crystal & symmetry & case & lab value & functional & computed energy gap [eV] \\
\hline
Bi$_2$LuO$_8$Y & C2 & - & - & B1WC & 2.19 \\
CsFS$_2$Th & P2$_1$/m & (010) facet, film thickness 4.2 Å & - & HSE06 & 3.63 \\
Ba$_8$Br$_8$GeSi & P$\bar{1}$ & - & - & HSE06 & 0.94 \\
Co$_8$Fe$_2$MnNi & Cmm2 & (010) facet, film thickness 10.5 Å & - & HSE12 & 0.00 \\
AlCu$_2$Pt$_3$Ti$_4$ & Amm2 & - & - & SOGGA11 & 0.00 \\
TaW3 & Immm & (010) surface, 4.5 Å film & - & PBEsol & 0.00 \\
Hf$_2$SSe$_3$ & P2/m & - & Hf2SSe3 (alloy, P-3m1): band gap 1.35 eV (300 K, optical absorption edge) & rVV10 & 0.48 \\
HfN$_4$Ti$_4$ & I4/m & (001) facet, film thickness 4.2 Å & - & HSE06 & 0.00 \\
LuZnPO & C2/m & - & - & HSE06 & 1.81 \\
OsRuP4 & P2/m & (110) surface, 5.0 Å film & - & HLE17 & 0.00 \\
Co$_4$Ge$_2$HfSi$_2$Ta$_2$ & Immm & - & - & HSE06 & 0.00 \\
copper germanium sulphide & Imm2 & (010) facet, film thickness 16.5 Å & bulk Cu2GeS3 (Cc): band gap 1.59 eV (exciton photoluminescence) & HSE06 & 0.71 \\
PPdTi & Pnma & - & - & HSE06 & 0.00 \\
ClF$_3$H$_2$Na$_6$ & Cm & - & - & HSEsol & 4.66 \\
Fe2Rh3Cu & P-3m1 & (10-10) surface, 3.6 Å film & - & HSE06 & 0.00 \\
Au$_3$In & - & (001) surface slab, ≈10-Å-thick layer & - & HSE06 & 0.00 \\